With HSE06, on the structure from r2SCAN+rVV10, of the electrons alone, at long wavelengths, we obtain for beta-lead monoxide a birefringence Δn calculated with HSE06 of 0.142 and a n_HSE06 of 2.431. In experiments on it, the size of the birefringence is 0.2 (massicot) and the refractive index is 2.51 (massicot, at 589 nm).
Calculations on Zn₂PN₃ (Cmc2₁, orthorhombic) (gap: HSE06, wavelength: 589, thickness: 500) with r2SCAN with independent particles and HSE06's gap, at long wavelengths yield an independent-particle refractive index in the long-wavelength limit of 2.14 and a zero-frequency birefringence at the independent-particle level of 0.008.
With DFT (r2SCAN), we obtain for CaGa₂O₄ (calcium gallate) (P2₁/m, monoclinic) a κ_L along the highest-κ direction at 300 K (r2SCAN, BTE) of 12.07 W/mK.
Calculations on LiEr4Ge4 (Pnma) with r2SCAN, harmonic yield an ω_max (r2SCAN) of 370 cm⁻¹, a lowest wavenumber of the cell-doubling phonons calculated with r2SCAN (negative if imaginary) of 28 cm⁻¹, an upper-to-lower edge frequency ratio of the lowest phonon band gap (r2SCAN, 1 if no gap) of 1.07, a square root of the one-axis MSD of germanium atoms at 0 K calculated with the r²SCAN functional of 0.0415 angstrom, an average vibrational frequency of Ge (r2SCAN) of 155 cm⁻¹ and a r²SCAN average force constant of germanium of 112 N/m.
Calculations on Cs₂KCuF₆ double perovskite with hybrid DFT (HSE06) yield a maximum phonon frequency ω_max at Γ (HSE06, no NAC) of 492 cm⁻¹, an integrated molar absorption coefficient of the strongest IR line at the HSE06 level of 1081 km/mol per formula unit, a ΣI_IR/V (all modes, HSE06) of 9.25 km/mol per Å³, a HSE06 IR intensity ratio I_max/ΣI of 64 % and a HSE06 frequency of the most intense IR mode of 456 cm⁻¹.
With r2SCAN, of the electrons alone, at long wavelengths, we obtain for CsYZnTe₃ (Cmcm, orthorhombic) a birefringence Δn of 0.408 and an optical index n of 2.463.
With r2SCAN+rVV10, we obtain for PrCuIn (P6̄2m, hexagonal) (remark: 4f levels left out) a calculated E_g of 0.00 eV.
With Boltzmann equation in r2SCAN, we obtain for MgZn2Se3 (Cc) a r2SCAN Boltzmann-transport lattice thermal conductivity anisotropy (highest/lowest direction) at 300 K of 1.15, a r2SCAN BTE phonon thermal conductivity κ_ph in the direction of poorest heat conduction at 300 K of 10.69 W/mK, an average phonon broadening relative to mode frequency at 300 K from the BTE with the r2SCAN functional of 0.86 % and a directionally averaged lattice thermal conductivity κ_L at 300 K from the r2SCAN phonon BTE of 11.45 W/mK. Experimentally, MgZn2Se3 (alloy, P63mc) has a thermal conductivity of 2.287 W/(m K) (295 K, photopyroelectric calorimetry).
Calculations on TiNbSbO₆ (Cc, monoclinic) (element: O) with HSE06, with a core hole and no reference yield a site-averaged oxygen 1s XPS binding energy by the HSE06 core-hole method of 527.38 eV.
With r2SCAN+U+rVV10, we obtain for MoBr₂Cl₃ (P1̄, triclinic) an average volume per atom of 26.7 Å³/atom.
With DFT (r2SCAN), we obtain for HfIrSi (Pnma, orthorhombic) an incompressibility of 228 GPa.
With PBEsol, on the structure from r2SCANh, of the electrons alone, at long wavelengths, we obtain for BaB2S4 (Cc) a PBEsol refractive index of 2.222 and a birefringence Δn calculated with PBEsol of 0.172.
With DFT-PBEsol, we obtain for Tm₄BS₃ (R3̄m, rhombohedral) (remark: 4f moments left out; the magnetic order is undecided) a max. atomic moment of 0.20 Bohr magnetons, a μ_0M of 0.03 T, a spin polarization ratio at the Fermi energy (absolute value) of 10 % and a ferromagnetic stabilization energy relative to the lowest competing magnetic order of 3 meV per magnetic atom.
Calculations on AgMgGaTe3 (Cc) (wavelength: 213, thickness: 1200, diameter: 40, bias: 3, gap: HSE06, bands: semilocal) with a photodiode's simulation (drift-diffusion, with HSE06's gap and AMSET on r2SCAN's bands) yield a photodiode f_3dB of 21.86 GHz, a quantum efficiency at a wavelength of 213 nm of 100 %, a η × f_3dB of 21.86 GHz and a photodiode saturation current density of 1636.7 A/cm².
Calculations on CaHf(BO₃)₂ (R3̄, rhombohedral) with hybrid DFT (HSE06) yield a calculated E_g of 6.99 eV.
Calculations on InTe (indium monotelluride) (P6₃/mmc, hexagonal) with derived from AMSET without the carriers' screening of phonons (r2SCAN's bands fitted to HSE06's, with spin-orbit coupling), and from the phonons' Boltzmann equation (r2SCAN+rVV10) yield a figure of merit zT at 300 K and optimal hole doping, with κ_l from first principles of 0.0325.